We ran LAK on galenobismutite (PbBi$_2$S$_4$) (remark: it relaxed far from the starting structure) and found that its ΔE$_f$ is -0.49 eV/atom.

We ran HISS on orthorhombic PdS$_2$ (based on the r²SCAN-rVV10 crystal structure) and found that its calculated direct band gap is 2.16 eV.

When KBaB$_5$O$_9$ in No. 14 (geometry: r2SCAN) is calculated with r2SCAN0, the calculated VBM–CBM gap is 7.80 eV.

When RbAuCl$_4$ in No. 15 is calculated with PBE0, the calculated VBM–CBM gap is 4.11 eV. In the lab, it shows an optical gap of 2.37 eV (layered ABX4 type, monoclinic, powder absorption spectroscopy).

When EuZn$_2$P$_2$ in No. 164 is calculated with LAK, the local spin moment on Eu is 6.84 Bohr magnetons.

We ran PBE0 on wurtzite BeO in No. 186 and found that its atomic volume is 6.8 A^3/atom. Measurements on it find a volume of 6.90 Å³/atom (diffraction).

We ran r²SCAN on Cr3Si-type V$_3$Ge and found that its ΔE$_f$ is -0.39 eV/atom. Experiment gives it a formation enthalpy of -141.2 kJ/mol (cubic, 298 K).

We ran PBEsol on 1T-ZrS$_2$ (remark: the highest polar mode's) and found that its frequency of the q = 0 transverse optical mode is 323 cm-1.